formula, space group, method, remark, volume [Å³/atom], measured
ordered Sn0.5Si0.5STe, P21, PET-OMat-S+D3(BJ) (machine-learned potential), -, 30.2, -
WSiGe, Amm2, r2SCAN, -, 14.5, -
Ni2GaS3, Cc, r2SCAN, -, 17.0, -
Ru2Co3Ni5Ag6, P1, r2SCAN, doubtful, 13.7, -
AsSeCl, P3m1, PBEsol+D3, -, 22.7, -
ZrS3, P21/m, LDA, -, 19.5, -
CaInF6, Fm-3m, r2SCAN+D3(BJ), -, 19.9, -
Zr3Fe, Cmcm, PBEsol, -, 19.2, volume 20.09 Å³/atom (diffraction)
LaLu5Nb2O14, C2/m, PBEsol, -, 12.7, -
HfZr2Au2NiAl3, Amm2, HSEsol, -, 17.1, -
Co4Pt3, I4/mmm, MEAM (force field), -, 13.1, -
RhPd2Cu5, I4/mmm, PBEsol, -, 12.5, -